r²SCAN, at 300 K with vibrations run on cubic K4Si23 (Pm-3n, no. 223) finished: volume at 300 K with vibrations by r2SCAN = 20.43 Å³ per atom; vs lab value: volume = 20.24 Å³/atom (diffraction)
r2SCAN run on orthorhombic SbSe2Y3 (Immm, no. 71) finished: net magnetic moment = 0.00 μB/atom
r2SCAN run on hexagonal C2GaHf3 (P6_3/mmc, no. 194) finished: density = 11.61 g/cm³, energy above competing phases = -8 meV/atom, cohesive energy = 7.15 eV/atom, states at Fermi level = 0.20 per eV per atom
HSE06+D3 run on tetragonal Ga2SnTe (I-42d, no. 122) finished: computed least direct gap = 0.88 eV, density = 5.58 g/cm³, energy above competing phases = 46 meV/atom
r²SCAN+U run on cubic CaO4Sc2 (Fd-3m, no. 227) finished: volume = 13.3 Å³/atom; vs lab value: CaO4Sc2 (Pnma): volume = 11.80 Å³/atom (diffraction)
r²SCANh run on AgZn2InTe4 (I-42m) finished: volume = 31.1 Å³/atom
r²SCAN, averaged at 300 K, over all directions run on monoclinic BaN3W (P2_1/c, no. 14) finished: mean hole mass = 1.33 mₑ
TASK run on tetragonal BeGeP2 (I-42d, no. 122) finished: computed excess of the least direct gap over the band gap in TASK = 0.51 eV
r²SCANh run on Ba4Ta2O9 (P63/m) finished: net magnetic moment = 0.00 μB/atom
r²SCAN, from the Fermi surface run on orthorhombic GaMg2Pd2 (Immm, no. 71) finished: mean plasma frequency = 6.71 eV
r2SCAN run on Ag5Au4Zn2 (P2/m), (10-2) surface finished: work function = 4.32 eV
r2SCAN run on orthorhombic GaN2Y (Pmc2_1, no. 26), (130) facet finished: surface energy = 1.30 J/m2
r2SCAN run on hexagonal Ni12P7Sc2 (P-6, no. 174) finished: shear modulus = 74 GPa, Young's modulus = 198 GPa
r2SCAN run on brownmillerite Ba2In2O5, gap: G0W0, wavelength: 589, thickness: 500 finished: computed Kane energy of the transition across the least direct gap = 0.00 eV
Meep, on r²SCAN with the gap of HSE06 run on calcite-type BO3Sc finished: efficiency of a flat lens's zone at 365 nm = 42.3 %
r2SCAN run on hexagonal Hf6PtSb2 (P-62m, no. 189) finished: shear modulus = 72 GPa, Young's modulus = 184 GPa
r²SCAN+U with independent particles and r²SCAN+U's gap run on orthorhombic B4CuO7 (Cmcm, no. 63) finished: electronic permittivity by independent particles = 3.39, absorption coefficient at 589 nm = 0.00 per μm, limiting solar efficiency of a film 50 nm thick = 2.4 %
r2SCAN run on monoclinic Au3GaSr2 (Cm, no. 8), no spin finished: volume = 24.3 Å³/atom
r2SCAN run on tetragonal GePr5Si2 (I4/mcm, no. 140) (remark: 4f moments left out) finished: largest atomic moment = 0.37 μB, magnetisation = 0.05 T, size of the spin polarisation at Fermi level = 41 %, lead of parallel spins over the best other order = 27 meV per magnetic atom
r2SCAN run on ZrGe (Pnma) finished: formation energy = -0.88 eV/atom
Boltzmann equation in r²SCAN run on rhombohedral Cu3K3P2 (R-3m, no. 166) finished: share of the lattice thermal conductivity that is tunnelling between modes at 300 K by the Boltzmann equation in r2SCAN = 14.73 %, ratio of the lattice thermal conductivity in r2SCAN at 300 K in the best direction to that in the worst = 1.18, lattice thermal conductivity in r2SCAN at 300 K in the worst direction = 1.06 W/(m K), mean width of the phonons, as a share of their frequency, in r2SCAN at 300 K = 3.8 %, mean lattice thermal conductivity at 300 K by the Boltzmann equation in r2SCAN = 1.18 W/(m K)
r2SCAN run on trigonal Ca2O3Sr (P-3m1, no. 164) finished: density = 4.02 g/cm³, energy above competing phases = 25 meV/atom, cohesive energy = 5.53 eV/atom
r2SCAN run on tetragonal Se4TlY (P4/nbm, no. 125) finished: computed band gap = 0.66 eV
Eliashberg theory (on r²SCAN's linear response, with PBEsol's spin-orbit correction) run on orthorhombic BCTa2 (Cmcm, no. 63) finished: Sommerfeld coefficient γ in r2SCAN, with any correction for spin-orbit coupling = 4.92 mJ/(mol K²), superconducting temperature by anisotropic Eliashberg theory in r2SCAN, with any correction for spin-orbit coupling = 6.6 K, electron-phonon coupling λ = 0.70, superconducting temperature by isotropic Eliashberg theory = 5.3 K, spread of the superconducting gap over the Fermi surface in r2SCAN, with any correction for spin-orbit coupling = 94 %, London penetration depth without defects in r2SCAN, with any correction for spin-orbit coupling = 53 nm